Simulation summary

HSE06@PBE run on rhombohedral GaS (gallium monosulfide) (R3̄m) finished: theoretical direct band gap = 2.325 eV; vs experimental value: GaS (3-layer polytype, R-3m): band gap = 2.55 eV (film, room-temperature photoluminescence)
r2SCAN run on trigonal ordered Al₀.₅Ga₀.₅N (P3m1), neutral aluminum vacancy (V_{Al}) (site 2 of 2), 32-atom supercell finished: net spin magnetic moment per cell = 3 μB, max. atomic spin moment ms = 0.538 μB
r2SCAN run on trigonal HfTa₂C₃ (P3̄m1), (101̄0)-oriented surface, 5.5 Å thick film finished: density of electronic states g(E) within roughly 0.2 eV on either side of the Fermi level = 0.429 states/eV per atom
r2SCAN run on 1T-tin(IV) selenide (P3̄m1), iodine incorporated on the selenium sublattice (I_{Se}), 1 out of 18 (remark: doubtful: it includes the strain energy of another functional's geometry) finished: energy of substitution = 0.21 eV
PBE+D3(BJ) run on hexagonal InTe (indium(II) telluride) (P6₃/mmc), two-dimensional crystal, 2 ML finished: ionization energy = 5.05 eV
MACE-MPA-0+D3(BJ) (machine-learned potential) run on cubic ordered Si₀.₇₅Ge₀.₂₅C (P4̄3m) finished: polycrystalline shear wave velocity = 6.101 km s⁻¹, elastic Debye temperature θD = 911.0 K
PBEsol run on LaAuSb2 (P4/nmm) (remark: doubtful: it includes the strain energy of another functional's geometry) finished: formation energy = -0.76 eV per atom
LDA (VWN)+U run on trigonal Rb₂ZnNiCl₆ (P3̄m1) (remark: doubtful: it includes the strain energy of another functional's geometry) finished: energy of mixing ΔE_mix (reference states: RbNiCl₃ and RbZnCl₃, both in space group P63/mmc) = -0.590 meV per atom
PBE run on orthorhombic MoSi₂C₃ (Imm2), (010)-oriented surface, 19.2 Å thick film finished: workfunction = 5.14 eV
PBEsol run on rhombohedral ordered In₁.₅Ga₀.₅O₃ (R3) finished: a-axis length = 5.387 Å, c-axis lattice parameter = 14.22 Å, calculated density = 7.113 g/cm³, mean distance to the closest neighbouring atom = 2.048 Å, average distance between In and its 6 nearest neighbours = 2.190 Å
optB88-vdW run on monoclinic ordered Ga₀.₈Al₀.₂Sb₀.₂As₀.₈ (Cm) finished: formation energy = -0.34 eV per atom
PBE run on beta-FeB (Pnma), (010) surface, 8.8 Å film finished: density of electronic states g(E) within roughly 0.2 eV on either side of the Fermi level = 0.878 states/eV per atom, spin polarisation near the Fermi level = -47.31 %, max. atomic spin moment ms = 1.607 μB